{"compound": "In2 N8 Si3 Zn3", "space_group": "Pm", "system": "-1.5% uniaxial strain along [100]", "method": "PET-OMAD-S (machine-learned potential)", "average volume per atom [Å³/atom]": 11.5}
{"compound": "Cd1 Hg3", "space_group": "P63/mmc", "method": "PBE", "remark": "doubtful", "average volume per atom [Å³/atom]": 25.7}
{"compound": "chalcopyrite CdSnAs2", "method": "LDA", "average volume per atom [Å³/atom]": 27.0}
{"compound": "Ag1 In1 Te2", "space_group": "P-4m2", "system": "at 1.5 GPa", "method": "PBE", "average volume per atom [Å³/atom]": 33.5, "experiment": "Ag1 In1 Te2 (I-42d) at ambient pressure: volume 33.02 Å³/atom (diffraction)"}
{"compound": "Cu2 O4 Sn1 Zn1", "space_group": "P4mm", "system": "at 4.5 GPa", "method": "r2SCAN+D3(BJ)", "average volume per atom [Å³/atom]": 12.5}
{"compound": "Ag1 Br2 Cu1", "space_group": "P-4m2", "method": "MS2", "average volume per atom [Å³/atom]": 26.1}
{"compound": "Al2 B3 Ga1 N6", "space_group": "Cm", "system": "+1.5% uniaxial strain along [010]", "method": "vdW-DF-C09", "average volume per atom [Å³/atom]": 9.1}
{"compound": "Ca3 P1 Sb1", "space_group": "Pmm2", "system": "-1.5% biaxial strain in the (010) plane", "method": "PBEsol", "average volume per atom [Å³/atom]": 33.0}
{"compound": "Cd1 Mg1 Se2", "space_group": "P3m1", "method": "PET-OMAD-S (machine-learned potential)", "average volume per atom [Å³/atom]": 27.2}
{"compound": "As1 B3 P2", "space_group": "I-4m2", "method": "GFN1-xTB (tight binding)", "average volume per atom [Å³/atom]": 12.3}
{"compound": "Al1 As1 Br1 Cu1", "space_group": "I212121", "system": "-1.6% biaxial strain in the (001) plane", "method": "PBE", "average volume per atom [Å³/atom]": 25.3}
{"compound": "Ag2 Co1 Cu5", "space_group": "P3m1", "system": "-1.5% uniaxial strain along [1-100]", "method": "PET-OMat-S (machine-learned potential)", "average volume per atom [Å³/atom]": 13.3}
{"compound": "Fe1 Mn1 Ni5 Pd1", "space_group": "Amm2", "system": "-3.6% uniaxial strain along [010]", "method": "PBE", "average volume per atom [Å³/atom]": 11.8}
{"compound": "B2 C2 Cu1 Li1", "space_group": "P-3m1", "method": "PBE", "average volume per atom [Å³/atom]": 7.9}
{"compound": "TaNbSb2", "space_group": "Imm2", "method": "PBE", "average volume per atom [Å³/atom]": 21.3}
{"compound": "Ir1 La1 O4 Rb1", "space_group": "I4mm", "system": "+2% biaxial strain in the (100) plane", "method": "PBE", "average volume per atom [Å³/atom]": 14.8}
{"compound": "Cd4SSe3", "space_group": "P2/m", "system": "at 6 GPa", "method": "rev-vdW-DF2", "average volume per atom [Å³/atom]": 20.9}
{"compound": "SiGe", "space_group": "P3m1", "method": "PBE", "average volume per atom [Å³/atom]": 22.0}
{"compound": "Cl3 Cs1 Tl1", "space_group": "Fm-3m", "system": "-1% biaxial strain in the (001) plane", "method": "SevenNet-l3i5 (machine-learned potential)", "average volume per atom [Å³/atom]": 36.0}
{"compound": "Li8 O6 Si1", "space_group": "P63cm", "method": "rigid-ion Morse (force field)", "average volume per atom [Å³/atom]": 9.3, "experiment": "volume 9.03 Å³/atom (diffraction)"}
{"compound": "Ag2 Cd1", "space_group": "Immm", "system": "+1.2% biaxial strain in the (001) plane", "method": "PET-OMat-S (machine-learned potential)", "average volume per atom [Å³/atom]": 19.1}
{"compound": "O8 Sn3 Ti1", "space_group": "Fmm2", "system": "at 3 GPa", "method": "SevenNet-0+D3(BJ) (machine-learned potential)", "average volume per atom [Å³/atom]": 27.1}
{"compound": "Mo1 S4 W1", "space_group": "R3m", "system": "-0.75% uniaxial strain along [1-100]", "method": "GFN1-xTB (tight binding)", "remark": "doubtful: it relaxed to a cell whose proportions differ from the given one's by over 8%", "average volume per atom [Å³/atom]": 17.1}
{"compound": "Ni1 Pd1", "space_group": "P-3m1", "system": "-2% biaxial strain in the (0001) plane", "method": "MEAM (force field)", "average volume per atom [Å³/atom]": 12.8}
{"compound": "Cd8 Se5 Te3", "space_group": "P3m1", "system": "-1% biaxial strain in the (0001) plane", "method": "PET-OMat-S (machine-learned potential)", "average volume per atom [Å³/atom]": 31.9}
{"compound": "Ge2 Se1 Sn2 Te3", "space_group": "Cm", "method": "PET-OMat-S (machine-learned potential)", "average volume per atom [Å³/atom]": 29.8}
{"compound": "Cr3SiP", "space_group": "P-421m", "method": "MACE-MPA-0 (machine-learned potential)", "average volume per atom [Å³/atom]": 13.3}
{"compound": "Nb2Se5", "space_group": "I4/mmm", "system": "at 2 GPa", "method": "PBE", "average volume per atom [Å³/atom]": 38.3}
{"compound": "Ag2 O2 Pd1", "space_group": "Immm", "method": "PET-MAD-S 1.6 (machine-learned potential)", "average volume per atom [Å³/atom]": 13.7, "experiment": "volume 13.56 Å³/atom (diffraction)"}
{"compound": "C5 Hf2 Ta3", "space_group": "I4/mmm", "method": "r2SCAN", "average volume per atom [Å³/atom]": 11.6}
{"compound": "Lu2 Mn2 O7 Sr1", "space_group": "C2/m", "method": "PBE+U", "average volume per atom [Å³/atom]": 12.3}
{"compound": "In1 N2 Y1", "space_group": "R-3m", "method": "revTPSS", "average volume per atom [Å³/atom]": 13.6}